First-principles data

| Compound | Symmetry | Case | Functional | Result | experimental value |
|---|---|---|---|---|---|
| Al3As5Ga3P | P3m1 | - | GFN1-xTB (tight binding) | C44 26.75 GPa; Poisson's ratio (Voigt–Reuss–Hill average) 0.285; estimated Vickers hardness (empirical correlation) 4.484 GPa; longitudinal wave speed cL in a polycrystal 4.820 km/s; vt (polycrystal) 2.643 km/s; Debye temperature from elastic constants 310.1 K | - |
| AlGa2N3 | P-3m1 | - | PET-OMat-S (machine-learned potential) | C44 122.1 GPa | - |
| Hg4S3Se | P3m1 | lattice fixed to that of Cd4S3Se | r2SCAN | C44 10.45 GPa; Poisson's ratio (Voigt–Reuss–Hill average) 0.406; longitudinal wave speed cL in a polycrystal 3.210 km/s; vt (polycrystal) 1.279 km/s; Debye temperature from elastic constants 145.2 K | - |
| Cd3Mg2O8Zn3 | P3m1 | - | SevenNet-0 (machine-learned potential) | C44 22.79 GPa | - |
| CNbSiTa | R3m | - | SevenNet-l3i5 (machine-learned potential) | C44 113.7 GPa; Poisson's ratio (Voigt–Reuss–Hill average) 0.303; longitudinal wave speed cL in a polycrystal 5.568 km/s; vt (polycrystal) 2.962 km/s; Debye temperature from elastic constants 408.0 K | - |
| L12 Ag3Au | Pm-3m | - | PBEsol | C44 52.56 GPa; Poisson's ratio (Voigt–Reuss–Hill average) 0.376; longitudinal wave speed cL in a polycrystal 3.726 km/s; vt (polycrystal) 1.664 km/s; Debye temperature from elastic constants 218.7 K | - |
| AlCe2FeO6 | P4/mmm | - | PET-OMat-S (machine-learned potential) | C44 86.60 GPa; Poisson's ratio (Voigt–Reuss–Hill average) 0.176; longitudinal wave speed cL in a polycrystal 5.860 km/s; vt (polycrystal) 3.674 km/s; Debye temperature from elastic constants 535.6 K | - |
| rutile titania | - | lattice fixed to that of MoO2 | MACE-MPA-0 (machine-learned potential) | C44 67.09 GPa; Poisson's ratio (Voigt–Reuss–Hill average) 0.259; longitudinal wave speed cL in a polycrystal 7.587 km/s; vt (polycrystal) 4.330 km/s; Debye temperature from elastic constants 622.3 K | unstrained TiO2 (P42/mnm): transverse speed of sound 5.14 km/s (Voigt-Reuss-Hill average of measured elastic constants); unstrained TiO2 (rutile, P42/mnm): C44 124.43 GPa (single crystal, 298 K), Poisson's ratio 0.281 (single crystal, 298 K, Hill average from single-crystal constants, Brillouin scattering), longitudinal speed of sound 9.262 km/s (single crystal, 298 K, Hill average from single-crystal constants, ultrasonic pulse), Debye temperature 758 K |
| BrLaS4Sc2 | P4/mmm | - | PET-MAD-S 1.6 (machine-learned potential) | C44 7.24 GPa; Poisson's ratio (Voigt–Reuss–Hill average) 0.371; longitudinal wave speed cL in a polycrystal 4.939 km/s; vt (polycrystal) 2.236 km/s; Debye temperature from elastic constants 242.3 K | - |
| Ge3C5 | P-43m | - | PBEsol | C44 219.9 GPa; Poisson's ratio (Voigt–Reuss–Hill average) 0.177; estimated Vickers hardness (empirical correlation) 27.55 GPa; longitudinal wave speed cL in a polycrystal 9.022 km/s; vt (polycrystal) 5.653 km/s; Debye temperature from elastic constants 857.3 K | - |
| AuPS4 | I-4 | - | r2SCAN | C44 21.42 GPa; Poisson's ratio (Voigt–Reuss–Hill average) 0.287; longitudinal wave speed cL in a polycrystal 3.195 km/s; vt (polycrystal) 1.746 km/s; Debye temperature from elastic constants 204.0 K | - |
| Al7Cu3Ni4 | P3m1 | - | MACE-MPA-0 (machine-learned potential) | C44 13.18 GPa; Poisson's ratio (Voigt–Reuss–Hill average) 0.388; longitudinal wave speed cL in a polycrystal 5.260 km/s; vt (polycrystal) 2.247 km/s; Debye temperature from elastic constants 316.1 K | - |